First-principles data

Crystal	Space group	Case	Theory	Result	observed
Li₈PtO₆	R3̄	P = 2.5 GPa	r²SCAN	unit-cell parameter a 5.371 Å; lattice constant c 14.80 Å; volumetric mass density 4.670 g/cm^3; mean distance to the closest neighbouring atom 1.895 Å	Li8PtO6 (R-3) at ambient pressure: a = 5.415, c = 15.014 Å (X-ray diffraction)
InGaSSe	Pm	-	PBE+D3(BJ)	unit-cell parameter a 6.610 Å; lattice constant b 3.819 Å; lattice constant c 16.04 Å; volumetric mass density 4.847 g/cm^3; mean distance to the closest neighbouring atom 2.486 Å; angle between the a and c axes of the conventional cell 90.04 deg	-
ordered Sn₀.₅Ge₀.₅	I4̄m2	-	LDA	unit-cell parameter a 5.421 Å; lattice constant c 2.997 Å; volumetric mass density 7.215 g/cm^3; mean distance to the closest neighbouring atom 2.812 Å; shortest Sn nearest-neighbor distance 2.812 Å	-
cubic Laves phase LuAl2	Fd-3m	-	r²SCAN	unit-cell parameter a 7.706 Å; volumetric mass density 6.645 g/cm^3; mean distance to the closest neighbouring atom 2.881 Å	a = 7.742 Å (powder XRD), density = 6.552 g/cm³ (X-ray density)
lithium hexafluoroplatinate(IV)	P4₂/mnm	+1% (001) biaxial strain	PBEsol	unit-cell parameter a 4.682 Å; lattice constant c 9.113 Å; volumetric mass density 5.369 g/cm^3; mean distance to the closest neighbouring atom 1.966 Å; minimum first-shell coordination distance d_min of Pt 1.952 Å; d_max from Pt to its first coordination shell 1.952 Å	unstrained Li2PtF6 (Na2SnF6 type, P21/c): density = 5.41 g/cm³ (X-ray); unstrained Li2PtF6 (P42/mnm): a = 4.643, c = 9.123 Å (150 K, diffraction)
Pt₂Ni₆GeSi₇	Pm	-1% (001) biaxial strain	PBE	unit-cell parameter a 5.266 Å; lattice constant b 3.398 Å; lattice constant c 11.71 Å; volumetric mass density 8.017 g/cm^3; mean distance to the closest neighbouring atom 2.322 Å; minimum first-shell coordination distance d_min of Ge 2.389 Å	-
Na2Zn2O3	P43212	-	r²SCAN	unit-cell parameter a 6.162 Å; lattice constant c 9.361 Å; volumetric mass density 4.200 g/cm^3; mean distance to the closest neighbouring atom 2.039 Å; minimum first-shell coordination distance d_min of Na 2.294 Å; d_max from Na to its first coordination shell 2.437 Å	-
wurtzite ZnSe	P63mc	-	PBEsol	unit-cell parameter a 3.979 Å; lattice constant c 6.540 Å; volumetric mass density 5.345 g/cm^3; mean distance to the closest neighbouring atom 2.441 Å	a = 3.996, c = 6.55 Å (wurtzite), density = 5.26 g/cm³ (wurtzite, 300 K)
CaMgAsI	Pmm2	-	PBE	unit-cell parameter a 4.542 Å; lattice constant b 4.788 Å; lattice constant c 6.862 Å; volumetric mass density 2.962 g/cm^3; mean distance to the closest neighbouring atom 2.757 Å	-
Pt₂ZnAg	P4/mmm	-	PBEsol	unit-cell parameter a 3.955 Å; lattice constant c 3.820 Å; volumetric mass density 15.66 g/cm^3; mean distance to the closest neighbouring atom 2.749 Å; minimum first-shell coordination distance d_min of Ag 2.749 Å; d_max from Ag to its first coordination shell 2.796 Å	-
wurtzite manganous oxide	P6₃mc	ferromagnetic configuration	PBEsol	unit-cell parameter a 3.400 Å; lattice constant c 5.311 Å; volumetric mass density 4.431 g/cm^3; mean distance to the closest neighbouring atom 2.049 Å	MnO (P63mc): a = 3.372, c = 5.386 Å (diffraction); MnO (manganosite, Fm-3m): density = 5.36 g/cm³
Ba2SrTi3O9	Pm	+2.4% biaxial strain in the (001) plane	r²SCAN	unit-cell parameter a 4.091 Å; lattice constant b 4.051 Å; volumetric mass density 5.554 g/cm^3; mean distance to the closest neighbouring atom 2.084 Å; minimum first-shell coordination distance d_min of Ba 2.796 Å	-